Calculated properties

At the GGA-PBEsol level, tetragonal PtMn4Fe3 (No. 139) (remark: doubtful: a missing or small moment may come from starting with too little spin, or none) shows a density of states within about 0.2 eV of the Fermi level of 1.467 states/eV per atom.

According to GGA-PBEsol, tetragonal Al9CuAgIr (No. 99) (+0.75% biaxial strain in the (001) plane) has a strain normal to the (001) plane of -0.720 %.

At the DFT-LDA level, cubic Mg2Ge (remark: doubtful: the gap is so narrow that the bands may be crossed or inverted) shows a calculated smallest direct gap of 1.161 eV. As measured, it has a smallest direct gap of 1.64 eV.

According to DFT-LDA, MnSO4 (Cmcm) (+1.5% biaxial strain in the (100) plane) has a mean electron effective mass of 1.93 m_e.

According to DFT-LDA, cubic TiVSi (No. 216) (remark: doubtful: it includes the strain energy of another functional's geometry) has a formation energy of 0.5 eV/atom.

At the r²SCAN level, rhombohedral ordered CdS0.5Se0.5 (No. 160) (remark: doubtful: it includes the strain energy of another functional's geometry) shows a formation energy of -0.8 eV/atom.

According to DFT-LDA, orthorhombic Sn2NiAg5 (No. 25) has a lattice constant a of 4.566 Å, a lattice constant b of 5.714 Å, a lattice constant c of 5.099 Å, a density of 10.43 g/cm³, a mean distance to the nearest neighbour of 2.771 Å and a shortest distance from Ni to its first shell of neighbours of 2.684 Å.

According to GGA-PBEsol, LaTiO2S (P4/mmm) has a density of states within about 0.2 eV of the Fermi level of 0.390 states/eV per atom.

According to GGA-PBEsol, wurtzite ZnS (No. 186) has a volume of 19 Å³/atom. When it is measured, the volume is 19.81 Å³/atom (diffraction).

At the HSE06@PBE level, cubic ordered Sn0.125Si0.875 (No. 215) (+1.5% uniaxial strain along [110], other dimensions held) shows a calculated band gap of 0.7 eV.

According to TPSS, GeO2 (Pccn) has a calculated band gap of 3.6 eV. Measurements on GeO2 (rutile, P42/mnm) find a band gap of 4.68 eV (10 K, optical absorption).

At the PET-OMAD-S (machine-learned potential) level, SnCSi (Cm) shows a volume of 17 Å³/atom.